Heusler TaCo2Ga (-3.6% biaxial (001) strain at constant perpendicular cell length) was studied in r²SCAN, where its density of states within about 0.2 eV of the Fermi level equals 0.188 states/eV per atom, its mean Fermi velocity equals 4.961 10⁵ m/s, its spin polarisation near the Fermi level equals 99.97 %, its largest spin moment on one atom equals 1.105 μB, its energy relative to the unstrained cell equals 55.73 meV/atom and its mean in-plane stress, positive in tension equals -20.83 GPa. Within HSE, ScZrSnC [P-3m1] is found to have a density of states within about 0.2 eV of the Fermi level of 0.366 states/eV per atom, a shear modulus (Hill average) of 78.23 GPa, a Young's modulus (Hill average) of 192.5 GPa, an elastic constant C11 of 231.5 GPa, an elastic constant C12 of 73.41 GPa and an elastic constant C13 of 59.59 GPa. Within TM, In2NAs [P3m1] (+3% biaxial (10-10) strain at constant perpendicular cell length) is found to have a density of states within about 0.2 eV of the Fermi level of 0.201 states/eV per atom and a mean Fermi velocity of 3.493 10⁵ m/s. Within TASK, TiIrRuGe [I-4m2] is found to have a density of states within about 0.2 eV of the Fermi level of 0.268 states/eV per atom and a mean Fermi velocity of 6.690 10⁵ m/s. TiAgCu4 [F-43m] (+4.5% shear strain between [001] and [110]) was studied in r²SCAN, where its density of states within about 0.2 eV of the Fermi level equals 0.650 states/eV per atom, its energy relative to the unstrained cell equals 6.687 meV/atom and its shear stress equals 3.518 GPa. ordered CaMgAu2Al0.5Ga0.5 [C222] was studied in MVS (remark: doubtful), where its density of states within about 0.2 eV of the Fermi level equals 0.430 states/eV per atom. MgNi2Al [P4/mmm] was studied in LDA, where its density of states within about 0.2 eV of the Fermi level equals 0.480 states/eV per atom and its mean Fermi velocity equals 5.129 10⁵ m/s. ordered TiWGe0.5Si0.5 [P4mm] was studied in rev-vdW-DF2, where its density of states within about 0.2 eV of the Fermi level equals 0.676 states/eV per atom. Within r²SCAN, ordered ZnS0.2Se0.4Te0.4 [I4mm] is found to have a density of states within about 0.2 eV of the Fermi level of 0.149 states/eV per atom. In the lab, Ti3Cu4 (I4/mmm) shows an ordered moment of 0.17 μB (single crystal, for Ti, 5 K, single-crystal neutron diffraction). Within r2SCAN+rVV10, Ti3Cu4 [I4/mmm] is found to have a density of states within about 0.2 eV of the Fermi level of 0.396 states/eV per atom, a spin polarisation near the Fermi level of -5.21 % and a largest spin moment on one atom of 0.379 μB. Within HSE, InAu2Sb [Pm] (-0.75% uniaxial strain parallel to [010]) (remark: doubtful: it relaxed to a cell whose proportions differ from the given one's by over 8%) is found to have a density of states within about 0.2 eV of the Fermi level of 0.319 states/eV per atom, a mean Fermi velocity of 10.32 10⁵ m/s, an energy relative to the unstrained cell of 0.226 meV/atom and a uniaxial stress, positive in tension of -0.303 GPa. Zr2CS MAX phase (-3% equibiaxial strain in (10-10)) was studied in LDA, where its density of states within about 0.2 eV of the Fermi level equals 0.179 states/eV per atom.